Simulation summary

chromium(III) fluoride (CrF3) (R-3c, rhombohedral) by optB88-vdW → spin magnetic moment μS on the chromium atom 2.33 μ_B [measured: ordered moment 3 μB (rhombohedral VF3 type, for Cr, neutron diffraction)]
Cr23C6 (Fm-3m, cubic) by LAK → spin magnetic moment μS on the chromium atom 3.05 μ_B
A15 Cr3Ir by HSEsol → spin magnetic moment μS on the chromium atom 2.90 μ_B
PdCrO2 delafossite by BLYP → spin magnetic moment μS on the chromium atom 2.27 μ_B [measured: ordered moment 2.2 μB (for Cr, at 2 K, by neutron diffraction, on a single crystal)]
cubic spinel cadmium chromite by AM05 → spin magnetic moment μS on the chromium atom 2.35 μ_B